With LC-ωPBE, we obtain for triclinic Hg7InS6Cl5 (#2) (structure from r2SCAN with the rVV10 vdW correction) a calculated energy gap of 7.5 eV. As measured, Hg7InS6Cl5 (triclinic) has a band gap of 2.54 eV.
With vdW-DF2, we obtain for C15 HfCo2 (#227) a unit-cell parameter a of 7.014 angstrom. In the lab, HfCo2 (Fd-3m) shows a = 6.908 Å (MgCu2 type).
With r2SCAN0, we obtain for cubic ErPdSb (#216) a volume of 23 Å³/atom.
Calculations on B2 TiFe with BLYP yield a volume of 13 Å³/atom. In the lab, TiFe (Pm-3m) shows a volume of 13.18 Å³/atom (diffraction).
Calculations on zinc monoselenide (ZnSe) with vdW-DF3-opt2 yield a unit-cell parameter a of 5.688 angstrom. As measured, it has a = 5.671 Å (cubic).
Calculations on EuSe2 (I4/mcm) with r2SCAN+D4 yield a heat of formation of -1.6 eV per atom.
With rev-vdW-DF2, we obtain for tetragonal BaMn2Sb2 (#139) (remark: in its own antiferromagnetic order) a net magnetic moment μ of 0.0 μB/atom.
With r2SCAN meta-GGA, we obtain for trigonal calcium dihydroxide (Ca(OH)2) (#164) a compression modulus of 38 GPa. Measurements on Ca(OH)2 (P-3m1) find a bulk modulus of 31.6 GPa (single crystal, Brillouin scattering).
Calculations on 1T-TiSe2 (P-3m1) with DFT (PBEsol) yield a second-order elastic constant C33 of 36.8 GPa, a second-order elastic constant C44 of 16.3 GPa and a second-order elastic constant C66 of 44.6 GPa. As measured, it has a C33 of 39 GPa, a C44 of 14.3 GPa and a C66 of 39 GPa (trigonal, single crystal, inelastic neutron scattering).
Calculations on KInS2 (C2/c) with B3LYP yield a unit-cell parameter a of 11.298 angstrom, a b-axis lattice constant of 11.298 angstrom, a c-axis lattice parameter of 15.306 angstrom and a β of 100.86 degrees.
With LAK, we obtain for γ-indium(II) selenide a unit-cell parameter a of 4.139 angstrom and a c-axis lattice parameter of 25.885 angstrom. Experimentally, it has a = 4 Å (rhombohedral, X-ray diffraction).
With vdW-DF-cx, we obtain for tetragonal iron trigallide (FeGa3) (#136) a unit-cell parameter a of 6.198 angstrom and a c-axis lattice parameter of 6.485 angstrom. As measured, it has a = 6.262, c = 6.556 Å.
With r2SCAN meta-GGA, we obtain for scheelite-type BaWO4 (I41/a) (remark: the highest of several in any direction) a zone-center LO phonon frequency of 910 cm⁻¹.
Calculations on tetragonal Cs2PdSe8 (#142) with DFT (PBEsol) yield a heat of formation of -0.5 eV per atom.
With DFT (PBEsol), we obtain for KVO3 (Pbcm) a calculated smallest direct band-gap energy E_g,dir of 3.07 eV. In experiments on it, the band gap is 3.1 eV (powder, 295 K, diffuse reflectance).
Calculations on orthorhombic barium chromate(VI) (BaCrO4) (#62) with PBE+U yield a heat of formation of -2.5 eV per atom. As measured, it has a formation enthalpy of -1428 kJ/mol, or -2.4667 eV/atom (298 K).